DFT results

compound & symmetry & case & measured & functional & remark & result \\
\hline
CuMn₇N₂ & P4/mmm & - & - & LAK & doubtful: it includes the strain energy of another functional's geometry & formation energy from the elements -0.23 eV per atom \\
NaAu3HfTe4 & P-43m & +1.2% biaxial strain in the (001) plane & - & HSE06 & - & calculated VBM–CBM gap 1.26 eV \\
CBr3F3Ge & C2/m & at 2 GPa & - & HSE06+D3 & - & calculated VBM–CBM gap 4.70 eV \\
C₄MoNbSi₂ & P3m1 & P3m1 order with 20% unlike pairs & - & HSE06 & doubtful: it includes the strain energy of another functional's geometry & formation energy from the elements 0.14 eV per atom \\
rhombohedral graphite (C) & - & +1.5% uniaxial strain along [11-20] & unstrained C (R-3m): volume = 8.74 Å³/atom (diffraction) & vdW-DF2 & - & V/N 9.5 Å3/atom \\
CdGaMgTi & Pmmm & on the lattice of MgTiZnGa & - & HSE06 & - & calculated VBM–CBM gap 0.00 eV \\
SrIr3In2 & P6/mmm & - & - & HSE06 & - & electronic DOS in a window of about ±0.2 eV centered on the Fermi energy 0.470 states/eV per atom \\
MgNa₂S₄Sn & I-4 & - & - & PBEsol & - & static relative permittivity 7.9 \\
Fe₃Mn₄Ni & I4/mmm & - & - & MACE-MPA-0 (machine-learned potential) & - & formation energy from the elements 0.05 eV per atom \\
Ba₄CdO₅ & I4/m & - & - & rSCAN & - & formation energy from the elements -2.43 eV per atom \\
Al₇Bi₂PSb₄ & R3m & - & - & PET-OMAD-S (machine-learned potential) & - & formation energy from the elements -0.07 eV per atom \\
Al₂BaO₆Zr & P4/mmm & at 5 GPa & - & optB88-vdW & - & V/N 10.4 Å3/atom \\
Zn5Sc3 & Cmmm & - & - & PBEsol & - & incompressibility 84 GPa \\
rock-salt InP & Fm-3m & -0.5% biaxial strain in the (001) plane & unstrained InP (F-43m): volume = 25.41 Å³/atom (diffraction) & PET-MAD-S 1.6 (machine-learned potential) & - & V/N 20.5 Å3/atom \\
CrNi₉Ru₂ & P4/mmm & - & - & HSE06 & - & electronic DOS in a window of about ±0.4 eV centered on the Fermi energy 0.190 states/eV per atom; spin polarisation near the Fermi level 31.31 %; maximum local spin moment 3.367 μ_B \\
PtS₆Zr₂ & P-3m1 & - & - & revTPSS & - & electron effective mass 0.60 m₀ \\
Al₂In₂PbSrTe₈ & P422 & - & - & r2SCAN & - & V/N 35.2 Å3/atom \\
Cu₇LiO₄ & C2/m & - & - & PBEsol & doubtful & directionally averaged hole effective mass (harmonic mean) 0.412 m₀ \\
Mg2BeCd2HgSe6 & Pm & - & - & LDA & doubtful: it includes the strain energy of another functional's geometry & formation energy from the elements -0.71 eV per atom \\
CoNb₆Pt & Pm-3 & - & - & SCAN & - & calculated VBM–CBM gap 0.00 eV \\
Bi₂CoFeO₈ & Cmmm & - & - & LAK & - & magnetic moment per atom 0.44 μB per atom \\
SiGe7 & P-4m2 & at 1.5 GPa & - & PBEsol & - & calculated VBM–CBM gap 0.22 eV \\
Au₅La & F-43m & - & - & PBEsol & - & incompressibility 134 GPa \\
LuMoN₃ & Ama2 & - & - & BEEF-vdW & doubtful & electron effective mass 1.11 m₀ \\